Calculated properties

| formula | space group | system | functional | calculated Eg (direct) [eV] | lab value |
|---|---|---|---|---|---|
| ScAlN2 | P-4m2 | - | r2SCAN+rVV10 | 3.321 | - |
| ordered In₀.₅Al₀.₅N | R3̄m | +1% (0001) biaxial strain | DFT (PBEsol) | 2.143 | In0.5Al0.5N (alloy, wurtzite, P63mc): optical gap = 2.56 eV (film, sputtered on sapphire, degenerate n-type 10^20-10^21 cm-3, Burstein-Moss shifted) |
| zincblende beryllium selenide | - | +2.4% [110] uniaxial strain, lateral dimensions fixed | GW (G0W0@PBE) | 5.528 | unstrained BeSe (zincblende, F-43m): smallest direct gap = 5.5 eV (direct gap at zone centre) |
| GaAl₂N₃ | I4/mmm | -1.5% (100) biaxial strain | PBE0@PBE | 5.561 | GaAl2N3 (alloy, P63mc): band gap = 4.87 eV (film, optical transmittance and reflectance) |
| BN (boron nitride) | Fmm2 | -1.5% (010) biaxial strain | HSE06@PBE | 6.035 | BN (hexagonal (h-BN), P63/mmc): smallest direct gap = 6.4 eV (film, 300 K, photocurrent spectroscopy) |
| K₂PdBr₄ (potassium tetrabromopalladate(II)) | P4/mmm | +2% [001] uniaxial strain | r2SCAN meta-GGA | 1.460 | unstrained K2PdBr4 (P4/mmm): optical gap = 1.82 eV (single crystal, 8 K, optical absorption) |
| cooperite (platinum(II) sulfide) | - | - | GW (G0W0@PBEsol) | 1.327 | band gap = 1.4 eV (powder, diffuse reflectance) |
| ordered Mg₀.₅Zn₀.₅O | R3̄m | - | PW91 | 3.024 | Mg0.5Zn0.5O (alloy, P63mc): band gap = 4.5 eV (film) |
| antiperovskite Ca3NBi | Pm-3m | - | HSE03 | 0.848 | - |
| ordered Zr₀.₅Hf₀.₅O₂ | I4₁/a | same cell size and shape as ZrGeO₄ | SCAN | 4.943 | - |
| zincblende indium phosphide | - | pressurized to 3 GPa | PBEsol+SOC | 0.761 | InP (zinc blende, F-43m) at ambient pressure: band gap = 1.34 eV (300 K) |
| defect chalcopyrite CdGa2Se4 | I-4 | on the lattice of CdAl2Se4 | PBE0@PBE | 2.973 | unstrained CdGa2Se4 (I-4): smallest direct gap = 2.43 eV (direct, optical absorption) |
| Zn2STe | P3m1 | -3% biaxial strain in the (0001) plane, other dimensions held | DFT (PBEsol) | 0.188 | - |
| calcite-type scandium borate | - | - | DFT (PBEsol) | 4.231 | - |
| B1 lead telluride | - | +2.25% (001) biaxial strain | DFT (PBE) | 0.828 | unstrained PbTe (rocksalt, Fm-3m): smallest direct gap = 0.32 eV (300 K) |
| CuAu-ordered GaP₀.₅As₀.₅ | P4̄m2 | +2.25% (001) biaxial strain | r2SCAN meta-GGA | 1.208 | GaP0.5As0.5 (alloy, F-43m): smallest direct gap = 2.04 eV (polycrystal, 1e+17 carriers per cm³, 300 K, electroreflectance) |
| magnesite (magnesium carbonate) | - | +1% (0001) biaxial strain | HSE06@PBE | 7.674 | - |
| zinc-blende CdTe | F-43m | +3.6% biaxial strain in the (001) plane, other dimensions held | GW (G0W0@PBE) | 1.060 | unstrained CdTe (cubic, F-43m): band gap = 1.45 eV |
| antifluorite rubidium sulfide | - | +2.25% [001] uniaxial strain, lateral dimensions fixed | DFT (PBEsol) | 2.382 | - |
| ordered Ga₀.₇₅Al₀.₂₅P | P4̄m2 | - | PBE0 | 2.969 | - |
| LiZnPS₄ (lithium zinc thiophosphate) | I4̄ | - | HSE06@PBE | 4.260 | - |
| hexagonal InGaO₃ | - | pressurized to 9 GPa | DFT (PBEsol) | 2.112 | InGaO3 (β-Ga2O3 type, C2/m) at ambient pressure: band gap = 3.3 eV (approximate) |
| Ca₂PI | R3̄m | -1.6% (112̄0) biaxial strain | HSE06@PBE | 2.663 | - |
| Cd2STe | P-4m2 | - | HSE06 hybrid DFT | 1.388 | - |